Computed values

crystal  symmetry  theory  shear modulus [GPa]  Young's modulus [GPa]  measured
BaPd₂Zn₃  P6/mmm  r2SCAN meta-GGA  26  70  -
Mn₁₇Fe₁₃O₄₀  P1̄  r2SCAN+U  58  157  -
TaCd₈Zn₇Si₁₆P₃₂  I4̄  r2SCAN meta-GGA  46  116  -
gamma2-Mn₅Al₈  -  r2SCAN meta-GGA  62  150  -
Ti₂TaSn  Cmcm  r2SCAN meta-GGA  64  168  -
LaThCo₄  R3m  r2SCAN meta-GGA  27  73  -
TaAlGe  P3₂12  r2SCAN meta-GGA  101  249  -
HoAuIn  P6̄2m  r2SCAN meta-GGA  42  109  -
ZrVTc₂  Fm3̄m  r2SCAN meta-GGA  86  227  -
Ba₃BiP  P2₁/c  r2SCAN+rVV10  12  31  -
AgAl₅O₈  F4̄3m  r2SCAN+rVV10  58  159  -
Sc₆TcPd₅  Cmmm  GGA-PBEsol  41  110  -
Pt₇RuN₁₆  R3̄  r2SCAN meta-GGA  179  450  -
Ni₃RhGa₄  R3  r2SCAN meta-GGA  54  147  -
Sc2OsRh  Fm-3m  GGA-PBEsol  76  198  -
BaO (barium oxide)  F4̄3m  r2SCAN meta-GGA  9  25  BaO (Fm-3m): shear modulus 35.4 GPa
NaMgAs  P4/nmm  r2SCAN meta-GGA  23  56  -
ScPt₈  I4/mmm  GGA-PBEsol  99  262  -
CuRuO₄  P2₁/c  r2SCAN meta-GGA  71  191  -
Ta4BTe8  Pbam  r2SCAN meta-GGA  25  55  -
GeSi₂As₃  C2/m  r2SCAN+D4  22  54  -
Ca₂Cu₃O₅  Cmmm  r2SCAN+rVV10  57  150  -
BaZnBe₂O₄  P6̄2c  r2SCAN meta-GGA  70  179  -
LaSeS₅  P1  r2SCAN+rVV10  12  29  -